{"compound": "RbGaBr₆", "space_group": "P1", "method": "r2SCAN", "remark": "doubtful", "mean electron mass [electron masses]": 2.26}
{"compound": "Cr4Zn2CP", "space_group": "P-3m1", "method": "PBEsol+DMFT", "largest lasting moment of a d shell in the paramagnet [μB]": 1.251, "largest instantaneous moment of a d shell [μB]": 2.427, "mass enhancement of the quasiparticles": 1.865}
{"compound": "PdSn₄", "space_group": "Ccce", "system": "+2% uniaxial strain along [100]", "method": "vdW-DF-C09", "volume [Å³ per atom]": 25, "experiment": "unstrained PdSn4 (Ccce): volume 23.55 Å³/atom (diffraction)"}
{"compound": "Ti₂TaIr", "space_group": "Ama2", "method": "RPA@r2SCAN", "energy of formation [eV per atom]": -0.5}
{"compound": "W₃TiC₂Ge₂", "space_group": "P3m1", "method": "LDA (VWN)", "density of states within about 0.2 eV of the Fermi level [states/eV per atom]": 0.378}
{"compound": "As4Se2S3", "space_group": "C2/c", "system": "-1.2% uniaxial strain along [100]", "method": "r2SCAN+rVV10", "remark": "doubtful", "extinction coefficient at 589 nm": 0.938}
{"compound": "FeCo2Ni9", "space_group": "P4/mmm", "method": "SevenNet-0 (machine-learned potential)", "energy of formation [eV per atom]": 0.0}
{"compound": "BaCuNiF6", "space_group": "C2", "method": "PBEsol", "lattice constant a [Å]": 5.457, "lattice constant b [Å]": 8.959, "lattice constant c [Å]": 5.535, "density [g/cm³]": 4.588, "mean distance to the nearest neighbour [Å]": 2.015, "β of the conventional cell [°]": 92.06}
{"compound": "Sr₃TiPbO₇", "space_group": "I4mm", "method": "HSE06", "mean electron mass [electron masses]": 0.47}
{"compound": "TaS2", "space_group": "R-3m", "system": "at 6 GPa", "method": "MGGAC", "density of states within about 0.2 eV of the Fermi level [states/eV per atom]": 0.445, "mean Fermi velocity [10⁵ m/s]": 5.869}
{"compound": "Cs₂NaCrI₆", "space_group": "P-3m1", "method": "LDA", "remark": "doubtful", "mean electron mass [electron masses]": 1.09}
{"compound": "Pd₆AuCu₂Sn₃", "space_group": "Pmmm", "system": "-1.5% biaxial strain in the (010) plane", "method": "optB88-vdW", "density of states within about 0.4 eV of the Fermi level [states/eV per atom]": 0.456}